When B2 NiGa in No. 221 is calculated with DFT-r2SCAN, the formation energy is -0.36 eV per atom. In experiments on it, the formation enthalpy is -89.7 kJ/mol, or -0.465 eV per atom (give or take 0.02, by high-temperature direct synthesis calorimetry).